BiSbTe3 (P2_1/m), atomically thin sheet, 1 ML / PBE+D3(BJ) / harmonic mean of the directional hole effective masses 0.728 m_0
NaLiSrGeS4 (I-4) / LDA / harmonic mean of the directional hole effective masses 1.235 m_0
Si2CGe(100) surface (Pmn2_1), 4.9 Å thick / PBE / electron work function 5.12 eV
rhombohedral germanium selenide(11-20) surface, 21.5 Å thick / PBEsol / ionization potential (IP) 4.67 eV [expt.: GeSe (orthorhombic (GeS-type, Pnma)): ionisation energy = 5.47 eV (photoemission)]
NbMo2(010) surface (Fmmm), 4.5 Å thick / r2SCAN / calculated VBM–CBM gap 0.00 eV
hexagonal zinc selenide(11-20) surface, 7.9 Å thick / HSE06@PBE / ionization potential (IP) 6.52 eV [expt.: ZnSe (phase not stated): ionisation energy = 6.82 eV (photothreshold)]
selenium (Se) (P3_121), neutral Se self-interstitial (Se_i), cell size N_atoms = 27 / PBEsol / largest host-atom relaxation distance 1.355 angstrom
PdSeS (P21/c), (001) surface, 8.5 Å film / PBEsol / electron work function 4.90 eV